Simulation summary

Lu3NiGa5 (P-62m, No. 189) by r2SCAN -> a-axis lattice constant 6.723 Å, lattice constant c 4.124 Å
wurtzite-structure AlN with 16.7% of its cation sites occupied by Y, (0001) film, +2% biaxial strain, one Al40Y8N48 SQS by LDA (remark: not checked against measurements) -> unit-cell parameter a 3.270 Å, c 4.939 Å
rutile-type TiO2 with 1 Zr substituted for Ti per 8 formula units, (110) film with in-plane lattice parameters fixed to those of IrO2, P1 symmetry, ideal rutile axes ordered a ≤ b by LDA (remark: not checked against measurements; for one orientation of the dopants) -> cell parameter a 4.465 Å, unit-cell edge length b 4.467 Å, lattice constant c 3.140 Å, formula-unit volume 31.31 Å^3, maximum angular distortion of the unit cell from 90° 0.2 degrees
magnesium- and tantalum-doped TiO2 anatase (2 Mg and 4 Ta in place of titanium in 12 formula units), lowest-energy configuration in the search, zero-stress geometry, symmetry P-1, a ≤ b along the parent anatase axes by PBEsol (remark: not checked against measurements) -> cell parameter a 3.820 Å, unit-cell edge length b 3.821 Å, lattice constant c 9.833 Å, formula-unit volume 35.88 Å^3, maximum angular distortion of the unit cell from 90° 0.1 degrees
zinc-blende-type AlN alloyed with Zn and Ti at cation fractions of 16.7% and 16.7%, respectively, relaxed lattice parameters and positions (zero stress), one Al32Zn8Ti8N48 SQS, no configurational averaging by LDA (remark: not checked against measurements) -> unit-cell parameter a 4.402 Å
Ga0.75Sc0.25N, layered hexagonal, buckling suppressed by constraint, Y dopant on 16.7% of cation sites, relaxed lattice parameters and positions (zero stress), one Ga28Sc12Y8N48 SQS, no configurational averaging by PBEsol (remark: not checked against measurements) -> unit-cell parameter a 3.531 Å, c 4.627 Å
layered hexagonal (held flat) AlN with Zn on 25% of the cation sites and Hf on 25% of the cation sites, stress-free, one quasi-random Al24Zn12Hf12N48 cell by r2SCAN+rVV10 (remark: not checked against measurements) -> unit-cell parameter a 3.446 Å, c 4.388 Å
wurtzite GaN with 4.17% of the anions replaced by P, variable-cell relaxation to zero stress, Ga48P2N46 supercell by HSE06 (remark: not checked against measurements) -> unit-cell parameter a 3.212 Å, c 5.224 Å
RP-phase Ca3Zr2O7, (001) film at 0% biaxial strain, space group Cmc21, the ideal Ruddlesden-Popper cell's axes a ≤ b by LDA (remark: not checked against measurements) -> cell parameter a 3.986 Å, unit-cell edge length b 3.986 Å, lattice constant c 19.489 Å, formula-unit volume 154.85 Å^3, ⟨B–X–B⟩ angle (B = octahedral cation, X = bridging anion) 145.2 degrees
ZrO2:(Nb,N) in the polar Pca2₁ phase, 12.5% cation-site Nb and 6.25% anion-site N, relaxed lattice parameters and positions (zero stress), one Zr28Nb4O60N4 SQS, no configurational averaging by r2SCAN+rVV10 (remark: not checked against measurements) -> unit-cell parameter a 5.260 Å, cell parameter b 5.038 Å, c 5.074 Å
halite-structured Al0.67Sc0.33N with a cation-site Ca occupancy of 12.5% and compensating nitrogen vacancies making up 4.17% of the N sublattice, relaxed lattice parameters and positions (zero stress), one Al26Sc16Ca6N46 SQS, no configurational averaging by r2SCAN (remark: not checked against measurements) -> unit-cell parameter a 4.361 Å
rock salt GaN with Li on 8.33% of the cation sites and Nb on 8.33% of the cation sites, stress-free, one quasi-random Ga40Li4Nb4N48 cell by r2SCAN (remark: not checked against measurements) -> unit-cell parameter a 4.251 Å
orthorhombic Pca2₁ Hf0.5Zr0.5O2, relaxed lattice parameters and positions (zero stress), one Hf16Zr16O64 SQS, no configurational averaging by r2SCAN -> unit-cell parameter a 5.267 Å, cell parameter b 5.051 Å, c 5.078 Å
antifluorite diiridium phosphide by PBEsol (remark: the lattice has imaginary phonons at 295 K in one or more functionals) -> a-axis lattice constant 5.5332 Å; vs experimental value: a = 5.54 Å (anti-fluorite, 298 K)
bulk cubic perovskite SrRuO3, unstressed by r2SCAN+rVV10 (remark: not checked against measurements) -> lattice constant a 3.919 Å
zinc-blende-type AlN alloyed with Mg and Sn at cation fractions of 4.17% and 4.17%, respectively, relaxed lattice parameters and positions (zero stress), one Al44Mg2Sn2N48 SQS, no configurational averaging by r2SCAN+rVV10 (remark: not checked against measurements) -> unit-cell parameter a 4.401 Å
180° DW on (11-20) in wurtzite-type Al0.833Sc0.083Ga0.083N, armchair-type inversion domain boundary, one disorder realization with 240 sites by r2SCAN+rVV10 -> a-axis length of the single-domain crystal 3.146 Å, single-domain lattice constant c 5.013 Å
wurtzite polymorph of GaN, (0001) growth plane, -1% biaxial strain by r2SCAN (remark: not checked against measurements) -> unit-cell parameter a 3.152 Å, c 5.210 Å
Hf0.5Zr0.5O2:La (Pca2₁, 6.25% cation-site substitution, 1.56% of O sites vacant for charge balance), (111) film, +3% biaxial strain, one Hf15Zr15La2O63 SQS by r2SCAN (remark: not checked against measurements) -> unit-cell parameter a 5.350 Å, cell parameter b 5.172 Å, c 5.162 Å
wurtzite GaN with Sc on 33.3% of the cation sites, with the dopants filling whole columns along c, stress-free, Ga32Sc16N48 cell by LDA -> unit-cell parameter a 3.269 Å, c 5.145 Å
ZrO2:(Al,F) in the polar Pca2₁ phase, 12.5% cation-site Al and 6.25% anion-site F, relaxed lattice parameters and positions (zero stress), one Zr28Al4O60F4 SQS, no configurational averaging by LDA (remark: not checked against measurements; the polar phase is strongly distorted; a more distorted form of the stress-free polar phase is lower) -> unit-cell parameter a 5.229 Å, cell parameter b 4.967 Å, c 5.019 Å
NdAlO3 perovskite, SG R-3c, σij = 0, pseudocubic a ≤ b ≤ c by r2SCAN+rVV10 (remark: functionals give different space groups) -> cell parameter a 3.746 Å, unit-cell edge length b 3.747 Å, lattice constant c 3.747 Å, formula-unit volume 52.60 Å^3
Pd13Tl9 (P-3m1) by r2SCAN -> a-axis lattice constant 9.073 Å, lattice constant c 5.696 Å; vs experimental value: a = 8.958, c = 5.623 Å (diffraction)
AlN, layered hexagonal, buckling suppressed by constraint, Lu dopant on 33.3% of cation sites, wz (0001) in-plane lattice, ε∥ = -2%, 1 SQS, Al32Lu16N48 by PBEsol (remark: not checked against measurements) -> unit-cell parameter a 3.251 Å, c 4.830 Å